When rhombohedral MgCN₂ (R-3m) (-1% isotropic strain within the (11-20) plane) is calculated with r2SCAN, the cell volume per atom is 11 Å^3/atom.
We ran PBEsol on rhombohedral YSbO₃ (R3m) and found that its cell volume per atom is 17 Å^3/atom.
We ran PET-OMat-S+D3(BJ) (machine-learned potential) on cubic zirconium lead oxide (Zr₃PbO₈) (P-43m) and found that its cell volume per atom is 12 Å^3/atom.
When triclinic ZnCu₂GeTe₂Se₂ (P1) is calculated with SevenNet-l3i5 (machine-learned potential), the cell volume per atom is 25 Å^3/atom.
When unstrained MoB (I41/amd) is measured, the volume is 10.23 Å³/atom (diffraction). We ran MACE-MPA-0 (machine-learned potential) on beta-MoB (+0.8% isotropic strain within the (001) plane) and found that its cell volume per atom is 10 Å^3/atom.
When orthorhombic Hg₄CdSSe₄ (Imm2) is calculated with PET-OMAD-S (machine-learned potential), the cell volume per atom is 28 Å^3/atom.
When orthorhombic Ir₃Mn₃Mo₃SiGe₂ (Imm2) is calculated with r2SCAN+rVV10 (remark: doubtful), the cell volume per atom is 14 Å^3/atom.
When monoclinic strontium calcium sulfide (SrCaS₄) (P2/c) is calculated with LDA, the cell volume per atom is 23 Å^3/atom.